Computed values

DD-r2SCANH with spin-orbit coupling run on Sr₂CeO₄ (distrontium cerate) (Pbam, No. 55) finished: calculated band gap Eg = 5.0 eV
r2SCAN+rVV10 run on antifluorite Li2S (Fm-3m) finished: calculated band gap Eg = 3.8 eV
HSE06 hybrid DFT run on Rb₄K₆Tl₅Cl₁₅ (C2/m, No. 12) finished: calculated band gap Eg = 4.7 eV
r2SCAN meta-GGA run on ScMgH₄ (P4/mmm, No. 123) finished: calculated band gap Eg = 0.0 eV
HSE06+D3 run on Li5ON (R3m) finished: calculated band gap Eg = 1.8 eV
r2SCAN meta-GGA run on Sr2WO5 (C2/c), no spin finished: calculated band gap Eg = 3.1 eV [experimental value: Sr2WO5 (Pna21): band gap = 4.0 eV (powder, UV-vis diffuse reflectance)]
HSE06 hybrid DFT run on InGeBr₃ (R3̄, No. 148) finished: calculated band gap Eg = 3.2 eV
r2SCAN+rVV10 run on cubic sodium selenoantimonate finished: calculated band gap Eg = 1.4 eV
HSE06 hybrid DFT run on NaScTi₂O₆ (Pmc2₁, No. 26) finished: calculated band gap Eg = 4.2 eV
HSE06 hybrid DFT run on HgNbO₃ (P2₁/c, No. 14) finished: calculated band gap Eg = 2.6 eV
HSE06 hybrid DFT run on Cs2Au2BrCl5 (I4mm) finished: calculated band gap Eg = 1.0 eV
HSE06 hybrid DFT run on KSnBr₃ (potassium tin tribromide) (P2₁/m, No. 11) finished: calculated band gap Eg = 3.4 eV
r2SCAN meta-GGA run on RbGaGe₂O₆ (C222₁, No. 20) finished: calculated band gap Eg = 3.9 eV
r2SCAN meta-GGA run on Pt3HgZn2 (P4/mmm) finished: calculated band gap Eg = 0.0 eV
r2SCAN+rVV10 run on Cs₂Cl₃ (P4₂/mnm, No. 136) finished: calculated band gap Eg = 0.0 eV
HSE06 hybrid DFT run on ScIn₂P₃S₁₂ (I4̄, No. 82) finished: calculated band gap Eg = 2.8 eV
r2SCAN+rVV10 run on CsYTe₂ (R3̄m, No. 166) finished: calculated band gap Eg = 1.6 eV
r2SCAN+rVV10 run on CaCl₂ (calcium chloride) (P4₂/nmc, No. 137) finished: calculated band gap Eg = 5.3 eV [experimental value: CaCl2 (Pnnm): band gap = 10.5 eV (single crystal, XPS and quantum yield)]
DFT (PBEsol) run on YCI (C2/m, No. 12) finished: calculated band gap Eg = 0.0 eV [experimental value: band gap = 0 eV (a metal, no gap)]
r2SCAN meta-GGA run on LiLaAl₂ (Fm3̄m, No. 225) finished: calculated band gap Eg = 0.0 eV
r2SCAN meta-GGA run on CsInSn₂Te₆ (P1, No. 1) finished: calculated band gap Eg = 1.4 eV
HSE06 hybrid DFT run on Cd(BH₄)₂ (cadmium borohydride) (I4₁/acd, No. 142) finished: calculated band gap Eg = 5.5 eV
HSE06 hybrid DFT run on KLuCdPo₃ (Cmcm, No. 63) finished: calculated band gap Eg = 1.5 eV
HSE06 hybrid DFT run on Th₃Sb₄ (I4̄3d, No. 220) finished: calculated band gap Eg = 0.2 eV
DFT (PBE) run on Sc₃ZnC₄ (Immm, No. 71) finished: calculated band gap Eg = 0.0 eV
HSE06 hybrid DFT run on chalcopyrite magnesium silicon arsenide finished: calculated band gap Eg = 1.8 eV [experimental value: band gap = 1.83 eV]
HSE06 hybrid DFT run on LiNbWO₆ (R3, No. 146) finished: calculated band gap Eg = 4.5 eV
DD-r2SCANH with spin-orbit coupling run on Rb2PbCr2O8 (R-3m) finished: calculated band gap Eg = 4.6 eV
r2SCAN+rVV10 run on In2Zr3S8Br2 (C2/m) finished: calculated band gap Eg = 1.5 eV
HSE06 hybrid DFT run on Zn₃PoBr₄ (P1, No. 1) finished: calculated band gap Eg = 3.1 eV
DD-r2SCANH with spin-orbit coupling run on RbCuO (Cmcm) finished: calculated band gap Eg = 3.2 eV
HSE06 with spin-orbit coupling run on AgSb₂Se₃Cl (P2₁/m, No. 11) finished: calculated band gap Eg = 1.2 eV